Calculations on VNbCrN3 (P-62m, no. 189) with PBEsol yield a total magnetic moment per atom of 0.17 μB/atom. Calculations on a 2D sheet of tungsten ditelluride (strained +1% along both in-plane axes) with PBEsol yield a conduction band minimum below the vacuum level of 3.69 eV. With r2SCAN, we obtain for Al8As7Sb (Pm) (remark: doubtful) an average electron effective mass of 0.30 m_0. With vdW-DF-cx, we obtain for ScGaN2 (Fd-3m) (remark: doubtful: it includes the strain energy of another functional's geometry) an energy per atom referenced to the P4/mmm atomic arrangement of -46.79 meV/atom. With PBE, we obtain for bcc Fe (Im-3m) an elastic constant C12 of 151.4 GPa, an elastic constant C44 of 110.6 GPa, a highest spin magnetic moment among all atomic sites of 2.217 μB, a Poisson's ratio (Voigt–Reuss–Hill average) of 0.302, a v_L (polycrystal) of 6.191 km s⁻¹ and an aggregate shear-wave velocity V_S of 3.296 km s⁻¹. In experiments on it, the C12 is 146 GPa (single crystal, derived from measured Young's and shear moduli), the C44 is 116 GPa (α (ferrite), single crystal), the ordered moment is 2.2 μB (for Fe, neutron scattering), the Poisson's ratio is 0.3 (bcc), the longitudinal speed of sound is 5957 m/s (293 K, soft iron) and the transverse speed of sound is 3.24 km/s (α, 298 K). With PBEsol, we obtain for vanadium dioxide (I4/mmm, no. 139) (+3% uniaxial strain parallel to [001]) a unit-cell parameter a of 9.651 Å, a unit-cell parameter c of 5.950 Å, a calculated density of 1.988 g/cc, an average nearest-neighbor distance of 1.764 Å, a minimum first-shell coordination distance d_min of V of 1.763 Å and a maximum first-shell bond length around vanadium of 1.767 Å. As measured, unstrained VO2 (P21/c) has a density of 4.654 g/cm³. Calculations on ordered HgSe0.8Te0.2 (I-4m2, no. 119) (+1.5% uniaxial strain parallel to [100]) with optB88-vdW yield a mean atomic volume of 32.5 Å3/atom. Calculations on VNbO4 (Pmn21, no. 31) (+2.25% strain along the [010] axis, no transverse cell relaxation) with PBE yield a computed band gap of 0.00 eV. Calculations on MgPb6Se7 (R-3m, no. 166) with GFN1-xTB (tight binding) (remark: without LO-TO splitting) yield a highest optical phonon frequency at Γ of 205 cm^-1. Calculations on GeSi3 (Imm2) with Tersoff (force field) yield a wavenumber of the lowest-lying optical phonon at the Brillouin zone centre (negative if imaginary) of 132.7 cm^-1. Calculations on ordered Ta0.5Nb0.5Mo (P2/m, no. 10) (+2.4% uniaxial strain parallel to [100]) with PBEsol yield a unit-cell parameter a of 2.869 Å, a length of lattice vector b of 4.423 Å, a unit-cell parameter c of 5.258 Å, a calculated density of 11.77 g/cc, an average nearest-neighbor distance of 2.730 Å and a minimum first-shell coordination distance d_min of Ta of 2.734 Å. Calculations on hexagonal WC (P-6m2) with PBEsol yield a mean atomic volume of 10.3 Å3/atom. Measurements on it find a volume of 10.38 Å³/atom (diffraction).